{"formula": "Ga4Te3Se", "sg": "Pm, monoclinic", "xc": "PBEsol+D3(BJ)", "V/N [Å^3/atom]": 26.8}
{"formula": "Hg2Cd4Se4TeS", "sg": "Cm, monoclinic", "xc": "DFT-PBEsol", "V/N [Å^3/atom]": 28.7}
{"formula": "Y2SnSe (yttrium tin selenide)", "sg": "R-3m, rhombohedral", "xc": "DFT-PBEsol", "V/N [Å^3/atom]": 26.0}
{"formula": "TaBaNO2", "sg": "P4mm, tetragonal", "xc": "DFT-r2SCAN", "V/N [Å^3/atom]": 14.3}
{"formula": "Mg2GeTe4", "sg": "I-42m, tetragonal", "xc": "DFT-PBEsol", "V/N [Å^3/atom]": 34.1}
{"formula": "LuZrN2 (lutetium zirconium nitride)", "sg": "R-3m, rhombohedral", "xc": "r2SCAN+D3(BJ)+SOC", "V/N [Å^3/atom]": 12.4}
{"formula": "Ga2AlAs3 (gallium aluminum arsenide)", "sg": "P31m, trigonal", "xc": "DFT-PBEsol", "V/N [Å^3/atom]": 22.7}
{"formula": "PbSnSeTe", "sg": "Pmc21, orthorhombic", "xc": "rev-vdW-DF2", "V/N [Å^3/atom]": 32.5}
{"formula": "Zn3Be2Se3Te2", "sg": "R3m, rhombohedral", "xc": "DFT-HSE06", "V/N [Å^3/atom]": 22.9}
{"formula": "Au2BaBP", "sg": "I4mm, tetragonal", "xc": "vdW-DF", "remark": "doubtful: it relaxed to a cell whose proportions differ from the given one's by over 8%", "V/N [Å^3/atom]": 23.9}
{"formula": "CrVNb4C2N4", "sg": "Cm, monoclinic", "case": "-1.5% biaxial strain in the (100) plane", "xc": "DFT-PBEsol", "V/N [Å^3/atom]": 9.8}
{"formula": "Ba5Ca", "sg": "P4/mmm", "xc": "DFT-PBEsol", "V/N [Å^3/atom]": 55.2}
{"formula": "wurtzite AlP", "sg": "P63mc, hexagonal", "xc": "DFT (LDA)", "V/N [Å^3/atom]": 20.1}
{"formula": "Zn2Ge2PAs3", "sg": "C2, monoclinic", "xc": "DFT-r2SCAN", "V/N [Å^3/atom]": 21.8}
{"formula": "Sc-Zn-Ga compound ScZnGa2", "sg": "R-3m, rhombohedral", "xc": "PET-MAD-S 1.6 (machine-learned potential)", "V/N [Å^3/atom]": 17.7}
{"formula": "Cs3AuI2 (cesium gold iodide)", "sg": "I4/mmm, tetragonal", "xc": "PBEsol+D3", "V/N [Å^3/atom]": 48.7}
{"formula": "Ti-Sn compound Ti2Sn", "sg": "P63/mmc, hexagonal", "case": "+1.5% biaxial strain in the (0001) plane", "xc": "DFT-r2SCAN", "V/N [Å^3/atom]": 18.6, "measured": "unstrained Ti2Sn (P63/mmc): volume 17.81 Å³/atom (diffraction)"}
{"formula": "Ac2Ba2O4IBr", "sg": "Amm2, orthorhombic", "xc": "BEEF-vdW", "V/N [Å^3/atom]": 27.6}
{"formula": "PbZr2GeS6Se2", "sg": "Cm, monoclinic", "case": "+0.5% biaxial strain in the (100) plane", "xc": "PET-MAD-S 1.6+D3(BJ) (machine-learned potential)", "V/N [Å^3/atom]": 24.0}
{"formula": "coloradoite (HgTe)", "case": "at 1 GPa", "xc": "WC", "V/N [Å^3/atom]": 34.1, "measured": "HgTe (F-43m) at ambient pressure: volume 33.85 Å³/atom (diffraction)"}
{"formula": "ZnPb3S3Te", "sg": "Pm, monoclinic", "xc": "DFT-HSE06", "V/N [Å^3/atom]": 32.5}
{"formula": "Rb2SrCd2S4 (rubidium strontium cadmium sulfide)", "sg": "C2/m, monoclinic", "xc": "DFT-r2SCAN", "V/N [Å^3/atom]": 29.0}
{"formula": "Y3Zr2N4", "sg": "P-3m1", "xc": "PET-OMAD-S (machine-learned potential)", "V/N [Å^3/atom]": 14.7}
{"formula": "WSe3 (tungsten selenide)", "sg": "Pm-3m, cubic", "xc": "DFT-PBEsol", "V/N [Å^3/atom]": 29.3}